Simulation summary

PBEsol gives a freestanding sheet of PdNb2S6 (+2% equibiaxial in-plane strain) a density of states within about 0.2 eV of the Fermi level of 0.149 states/eV per atom, an energy relative to the unstrained cell of 8.538 meV/atom and a mean in-plane stress, positive in tension of 2.192 N/m.

PBE predicts that Ba2SbI (P4/mmm) has a density of states within about 0.2 eV of the Fermi level of 0.166 states/eV per atom.

WC predicts that Ti3HfCN3 (Amm2) (+2.25% biaxial strain parallel to (100)) has a density of states within about 0.2 eV of the Fermi level of 0.377 states/eV per atom.

PBE gives D022 TaAl3 (I4/mmm) (on the lattice of TaGa3) a density of states within about 0.2 eV of the Fermi level of 0.156 states/eV per atom and a mean Fermi velocity of 3.646 10⁵ m/s.

r2SCAN predicts that CoAg (P-6m2) has a density of states within about 0.2 eV of the Fermi level of 0.509 states/eV per atom, a mean Fermi velocity of 5.442 10⁵ m/s, a spin polarisation near the Fermi level of -50.99 % and a largest spin moment on one atom of 2.091 μB.

Measurements on LaCo5 (P6/mmm) find an ordered moment of 1.6 μB (for Co, 293 K, time-of-flight neutron powder diffraction). PBEsol gives CaCu5-type LaCo5 (P6/mmm) a density of states within about 0.2 eV of the Fermi level of 1.575 states/eV per atom, a spin polarisation near the Fermi level of -79.92 % and a largest spin moment on one atom of 1.493 μB.

rev-vdW-DF2 predicts that HfTaNb2N4 (P3m1) (in the TiTaNb2N4 lattice) has a density of states within about 0.2 eV of the Fermi level of 0.243 states/eV per atom.

PBEsol gives TiCoNiSi6 (P3m1) (ε_[1-100] = +2%, uniaxial) (remark: doubtful: the average over energy may be far from the value at the Fermi level itself, and can even change the other way) a density of states within about 0.2 eV of the Fermi level of 0.260 states/eV per atom.

PBE predicts that NbFeCo3Cu3 (P-4m2) has a density of states within about 0.2 eV of the Fermi level of 0.616 states/eV per atom, a spin polarisation near the Fermi level of -63.69 % and a largest spin moment on one atom of 2.836 μB.

r2SCAN gives LaAuSn (P6_3mc) (remark: doubtful) a density of states within about 0.2 eV of the Fermi level of 0.128 states/eV per atom.

r2SCAN gives SrSnSi2 (P4/mmm) (at 0.5 GPa) a density of states within about 0.2 eV of the Fermi level of 0.390 states/eV per atom.

PBEsol predicts that IrCo3 (Pm-3m) (in the TaCo3 lattice) (remark: doubtful) has a density of states within about 0.2 eV of the Fermi level of 1.403 states/eV per atom, a mean Fermi velocity of 2.833 10⁵ m/s, a spin polarisation near the Fermi level of -32.69 % and a largest spin moment on one atom of 1.639 μB.

PBEsol gives TiMo3C4 (C2/m) (+0.5% biaxial strain parallel to (001)) a density of states within about 0.2 eV of the Fermi level of 0.435 states/eV per atom, an energy relative to the unstrained cell of 0.975 meV/atom and a mean in-plane stress, positive in tension of 3.471 GPa.

AM05 gives δ2-molybdenum mononitride a density of states within about 0.2 eV of the Fermi level of 0.452 states/eV per atom and a mean Fermi velocity of 7.127 10⁵ m/s.

r2SCAN predicts that NbW2Ta (P2/m) (-2.4% biaxial strain in the (001) plane, other dimensions held) has a density of states within about 0.2 eV of the Fermi level of 0.631 states/eV per atom, a mean Fermi velocity of 6.225 10⁵ m/s and a mean in-plane stress, positive in tension of -14.81 GPa.

PBE gives ZrTaSiGe (Pmm2) (at 4 GPa) a density of states within about 0.2 eV of the Fermi level of 0.432 states/eV per atom.

rev-vdW-DF2 gives TaTiRe2 (P2/m) a density of states within about 0.2 eV of the Fermi level of 0.527 states/eV per atom and a mean Fermi velocity of 5.236 10⁵ m/s.

RPBE gives TiTaCo6 (P4/mmm) a density of states within about 0.2 eV of the Fermi level of 1.179 states/eV per atom.

PBEsol predicts that TaNbRu5Pt (Pmm2) (-1% biaxial strain parallel to (001)) has a density of states within about 0.2 eV of the Fermi level of 0.937 states/eV per atom, an energy relative to the unstrained cell of 4.257 meV/atom and a mean in-plane stress, positive in tension of -4.697 GPa.

optB88-vdW predicts that Ca2CoAg (P4/mmm) has a density of states within about 0.2 eV of the Fermi level of 0.916 states/eV per atom, a mean Fermi velocity of 2.760 10⁵ m/s, a spin polarisation near the Fermi level of -59.64 % and a largest spin moment on one atom of 0.832 μB.

PBEsol predicts that CoCu3Al3 (R3m) (+1.2% biaxial strain in the (0001) plane) has a density of states within about 0.2 eV of the Fermi level of 0.496 states/eV per atom, a spin polarisation near the Fermi level of -13.81 %, a largest spin moment on one atom of 0.577 μB, an energy relative to the unstrained cell of 2.751 meV/atom and a mean in-plane stress, positive in tension of 2.967 GPa.

PBEsol gives RuCo2Ni3Si3 (Amm2) (on the lattice of RuPd2Ni3Si3) a density of states within about 0.2 eV of the Fermi level of 0.817 states/eV per atom, a spin polarisation near the Fermi level of -25.24 % and a largest spin moment on one atom of 0.678 μB.

PBE predicts that Sn2CSi (Pmm2) (remark: doubtful: it relaxed to a cell whose proportions differ from the given one's by over 8%) has a density of states within about 0.2 eV of the Fermi level of 0.515 states/eV per atom and a mean Fermi velocity of 5.620 10⁵ m/s.

r2SCAN predicts that LiCd7 (P-6m2) has a density of states within about 0.2 eV of the Fermi level of 0.260 states/eV per atom.

r²SCAN+rVV10 predicts that ZrVTi2Si4 (Pmm2) has a density of states within about 0.2 eV of the Fermi level of 0.497 states/eV per atom.

PBE predicts that AuCu3-type ScIn3 (Pm-3m) (remark: doubtful) has a density of states within about 0.2 eV of the Fermi level of 0.522 states/eV per atom and a mean Fermi velocity of 5.713 10⁵ m/s.

r2SCAN predicts that Pd6Ge2Si (P-6) (-2.4% biaxial strain parallel to (0001)) has a density of states within about 0.2 eV of the Fermi level of 0.215 states/eV per atom, an energy relative to the unstrained cell of 7.639 meV/atom and a mean in-plane stress, positive in tension of -3.609 GPa.

PBE predicts that KCrH3 (Pm-3m) (remark: doubtful) has a density of states within about 0.2 eV of the Fermi level of 0.121 states/eV per atom and a spin polarisation near the Fermi level of 99.56 %.

PBEsol gives Sr2TiMnO6 (P4/mmm) (+0.8% biaxial strain parallel to (001)) (remark: not the ground state; doubtful) a density of states within about 0.2 eV of the Fermi level of 0.094 states/eV per atom and a spin polarisation near the Fermi level of 96.93 %.

rev-vdW-DF2 predicts that NbWS3Te (P3m1) (-1% biaxial strain parallel to (0001)) has a density of states within about 0.2 eV of the Fermi level of 0.556 states/eV per atom.

r2SCAN predicts that diiron silicide (P-3m1) has a density of states within about 0.2 eV of the Fermi level of 0.755 states/eV per atom, a spin polarisation near the Fermi level of -23.24 % and a largest spin moment on one atom of 2.686 μB.

r2SCAN predicts that CoCuAl (I4mm) (remark: doubtful) has a density of states within about 0.2 eV of the Fermi level of 0.413 states/eV per atom.